NbTaS (space group P4mm) was studied in r2SCAN+rVV10, where its magnetization M equals 0.00 μB per atom. Within DFT-PBE, Nb3U (space group P4/mmm) is found to have a crystal density of 11.26 g/cm^3, an E_coh per atom of 6.59 eV/atom and a DOS at the Fermi level of 2.01 per eV per atom. PbBiO2I (space group P21/m) was studied in DFT (r2SCAN), where its enthalpy of formation equals -1.19 eV/atom. Cu2NiO4 (space group Fd-3m) was studied in DFT (r2SCAN), where its magnetization M equals 0.00 μB per atom. Within DFT (r2SCAN), calcium uranate (space group Cmmm) (non-spin-polarized) is found to have a K0 of 115 GPa. Ni2K2Cs4O7 (space group P-1) was studied in r2SCAN+rVV10, where its crystal density equals 4.57 g/cm^3, its energy relative to competing phases equals 37 meV per atom and its E_coh per atom equals 3.63 eV/atom. Within DFT (r2SCAN), WCrSi4N8 (space group Pm) is found to have a magnetization M of 0.00 μB per atom. AuCs2Sb (space group Cmcm) was studied in hybrid DFT (HSE06), where its theoretical minimum vertical gap between the valence and conduction bands equals 1.79 eV, its crystal density equals 5.62 g/cm^3 and its energy relative to competing phases equals -66 meV per atom. AuKTe2 (space group P4/mbm) (non-spin-polarized) was studied in r2SCAN+rVV10, where its crystal density equals 6.24 g/cm^3 and its E_coh per atom equals 3.02 eV/atom. Li3MoO6 (space group Cmc2_1) was studied in DFT (r2SCAN), where its enthalpy of formation equals -1.88 eV/atom. Within PBEsol+DMFT at 600 K with a fixed double counting, Heusler SnHfCo2 (space group Fm-3m) (double counting: fixed, kelvin: 600) is found to have a magnetic-ion share of the DMFT DOS at the gap edge where that share is smaller (0 if gapless or if a wide band sets the gap) of 0.0 % and a mean persistent Co moment (DMFT) of 0.6 μB. Sr2CaBe3Ge3 (space group P-6m2) was studied in DFT (r2SCAN), where its V/N equals 21.2 Å3/atom. Within vdW-DF-cx, platinum ditelluride (space group P-3m1) is found to have a crystal density of 10.18 g/cm^3 and a DOS at the Fermi level of 0.46 per eV per atom. Experimentally, PtTe2 (P-3m1) has a density of 10.16 g/cm³ (moncheite). Mn2ZnO3 (space group P-3m1) was studied in hybrid DFT (HSE06), where its theoretical minimum vertical gap between the valence and conduction bands equals 2.50 eV and its crystal density equals 5.89 g/cm^3. CdCsSb (space group Cmcm) was studied in r2SCAN+rVV10, where its crystal density equals 5.59 g/cm^3, its energy relative to competing phases equals 31 meV per atom, its E_coh per atom equals 2.14 eV/atom and its DOS at the Fermi level equals 0.09 per eV per atom. NiSbO3F (space group Cc) was studied in r2SCAN+U, where its enthalpy of formation equals -1.73 eV/atom. PtBaGe (space group I4_1md) was studied in DFT-PBE, where its magnetization M equals 0.00 μB per atom. Within DFT (r2SCAN), Ti2EuNaO6 (space group Cm) is found to have a crystal density of 5.40 g/cm^3, an energy relative to competing phases of 24 meV per atom and an E_coh per atom of 6.09 eV/atom. Mn2LiF6 (space group P1) was studied in r2SCAN+U fit to orders, where its magnon band width W_mag (fit to spin configurations) equals 65 meV, its Weiss temperature θ from a fit to spin-configuration energies equals 177 K, its spin-wave speed c from a spin model fitted to the energies of magnetic orderings equals 5.4 km s⁻¹ and its mean-field Néel temperature T_N from energy mapping equals 291 K. Within DFT (r2SCAN), Hg2BF4 (space group P-3m1) is found to have a V/N of 20.3 Å3/atom. BeFe2Te4O12 (space group Cc) was studied in r2SCAN+U, where its enthalpy of formation equals -1.49 eV/atom. Within r2SCAN+rVV10, Mo2RbBr7 (space group C2) is found to have a largest atomic magnetic moment of 1.86 μB and a μ0M of 0.00 T. Within r2SCANh, LuCa2H7 (space group P3m1) is found to have a magnetization M of 0.00 μB per atom. Within DFT (r2SCAN), osmium (space group P6/mmm) (non-spin-polarized) is found to have a K0 of 329 GPa. As measured, Os (P63/mmc) has a bulk modulus of 405 GPa (300 K, resonant ultrasound spectroscopy and pulse-echo). Within r2SCAN+U, FeLi2NaF6 (space group P-31c) is found to have a V/N of 11.4 Å3/atom. Within hybrid DFT (HSE06), SrHfB2O6 (space group R-3c) is found to have a theoretical electronic band gap of 7.09 eV. Within DFT (r2SCAN), BaSF (space group C2/m) is found to have a magnetization M of 0.00 μB per atom. Within DFT (r2SCAN), NbAlRb2O5 (space group P-6m2) is found to have a crystal density of 4.30 g/cm^3, an energy relative to competing phases of 45 meV per atom and an E_coh per atom of 5.57 eV/atom. Within DFT (r2SCAN), Mn4OC3N6 (space group C2) is found to have a largest atomic magnetic moment of 4.13 μB, a μ0M of 0.00 T and a FM stabilisation energy against the most favourable competing order of -136 meV per magnetic atom. lead metasilicate (space group Pm-3m) was studied in hybrid DFT (HSE06), where its theoretical minimum vertical gap between the valence and conduction bands equals 4.26 eV. Within DFT (r2SCAN), Lu2RuTe2 (space group I-42d) is found to have a V/N of 24.9 Å3/atom. Eu2Ba2Sb2O (space group I4/mmm) was studied in r2SCAN+rVV10 (remark: the magnetic order is undecided), where its largest atomic magnetic moment equals 6.67 μB, its μ0M equals 0.74 T, its magnitude of the spin polarization at the Fermi level equals 69 % and its FM stabilisation energy against the most favourable competing order equals 0.0 meV per magnetic atom.